First-principles data

MgZn2Se3 (Cmc21), (100) surface / r2SCAN meta-GGA / VBM depth below vacuum: 6.40 eV
F6FeZr (P-1, no. 2) / r²SCAN+U / calculated density: 3.50 g/cc / decomposition energy ΔE_d (compound minus competing phases): 20 meV per atom
CrNiO4Rh (Imma, no. 74) / r²SCAN+U / average volume per atom: 10.6 Å^3/atom
Ni2Pd15Sr7 (P-3m1, no. 164), double counting: fixed, bands: r2scan, kelvin: 600 / r²SCAN+DMFT at 600 K with a fixed double counting, paramagnetic / DMFT bandgap E_g in the PM phase: 0.0 eV / maximum persistent local moment μ_loc (one Cartesian component, paramagnetic DMFT): 0.73 Bohr magnetons / largest DMFT instantaneous on-site magnetic moment (z component): 1.02 Bohr magnetons
ZrMn2Ru3 (P-3m1) / r2SCAN meta-GGA / calculated density: 9.29 g/cc / decomposition energy ΔE_d (compound minus competing phases): 204 meV per atom / cohesive energy of the solid: 5.29 eV per atom / N(E_F): 1.02 per eV per atom
Al4Mo3Ti8V (Pmm2, no. 25) / r2SCAN meta-GGA / maximum local magnetic moment: 1.96 Bohr magnetons / saturation magnetization: 0.00 T / magnitude of the spin polarization at the Fermi level: 0.00 % / FM stabilisation energy against the most favourable competing order: -21 meV per magnetic atom
Al6Be3GeN12Si2 (Pc, no. 7) / r2SCAN meta-GGA / net spin moment: 0.00 Bohr magnetons per atom
gadolinium pyrogermanate (P1, no. 1) / r2SCAN meta-GGA / average volume per atom: 13.0 Å^3/atom; vs experiment: volume 13.02 Å³/atom (diffraction)
In2MoO5 (C2/c, no. 15) / r²SCAN+U / average volume per atom: 12.2 Å^3/atom
K2Nd2OSb2 (I4/mmm, no. 139) / r2SCAN meta-GGA (remark: 4f moments left out) / net spin moment: 0.00 Bohr magnetons per atom
α-zinc orthovanadate / r2SCAN meta-GGA / net spin moment: 0.00 Bohr magnetons per atom
wurtzite zinc telluride (P63mc, no. 186) / derived from G0W0@HSE06 / G0W0 correction to the HSE06 band gap: 0.46 eV
ScIrZnGa (Pmn21) / r2SCAN meta-GGA / shear modulus: 46.8 GPa / elastic modulus: 126 GPa
CoRhSi (Pnma, no. 62), (013)-oriented surface / r2SCAN meta-GGA / work function φ: 4.79 eV
LaAgRuO4 (Pmc21) / r2SCAN meta-GGA / calculated bandgap: 0.57 eV
CuCr3S5 (Pna21) / r2SCAN meta-GGA / formation energy per atom: -0.90 eV per atom
Pb4Pd4VZr3 (P-43m, no. 215), (110)-oriented surface / r2SCAN meta-GGA / specific surface energy: 1.37 J m-2
ZrTi2Nb (Pbcm) / r2SCAN meta-GGA / formation energy per atom: 0.04 eV per atom
O6Tl2U (Pbcn, no. 60) / r²SCAN+rVV10 / formation energy per atom: -1.86 eV per atom
Al2FHMg2MnO19P4V3 (P1, no. 1) / r²SCAN+U / calculated density: 3.18 g/cc / decomposition energy ΔE_d (compound minus competing phases): 160 meV per atom
Bi2CoMnO6 (R3, no. 146) / r²SCAN+U / calculated bandgap: 1.26 eV
LiNaS (P63/mmc, no. 194) / AFQMC on cohesion (against r²SCAN+rVV10) / AFQMC correction to the cohesive energy: -0.02 eV per atom
Ge4Mo2O9 (Pbam, no. 55) / r²SCAN+U / calculated bandgap: 1.94 eV
Ca3GaLaSb4 (Immm, no. 71) / r2SCAN meta-GGA / calculated density: 4.78 g/cc / cohesive energy of the solid: 3.64 eV per atom / N(E_F): 0.113 per eV per atom
dysprosium orthoferrite (R3c, no. 161) / r2SCAN meta-GGA / decomposition energy ΔE_d (compound minus competing phases): 50 meV per atom
AlCuMn2 (P4/mmm, no. 123), (101)-oriented surface / r2SCAN meta-GGA / work function φ: 4.19 eV
Cu2Zn2MnSnO6 (Pm), start: HSE06 / DFT (HSE06) / HSE06 starting-point band gap for G0W0: 1.77 eV
Ba2S5W (Pnma, no. 62) / r²SCAN+rVV10 / average volume per atom: 26.7 Å^3/atom
niobium monoselenide (P21/m, no. 11) / r²SCAN+rVV10 / calculated density: 6.82 g/cc / decomposition energy ΔE_d (compound minus competing phases): 28 meV per atom / cohesive energy of the solid: 5.62 eV per atom / N(E_F): 0.38 per eV per atom
SbSnTe (P-3m1, no. 164) / r²SCAN+rVV10 / shear modulus: 31 GPa / elastic modulus: 76 GPa
corundum (alumina), (0001)-oriented surface / r²SCAN+rVV10 / VBM depth below vacuum: 6.64 eV
HfTa2CoB3 (Cmcm) / r2SCAN meta-GGA / calculated density: 13.07 g/cc / decomposition energy ΔE_d (compound minus competing phases): 110 meV per atom / cohesive energy of the solid: 7.20 eV per atom / N(E_F): 0.42 per eV per atom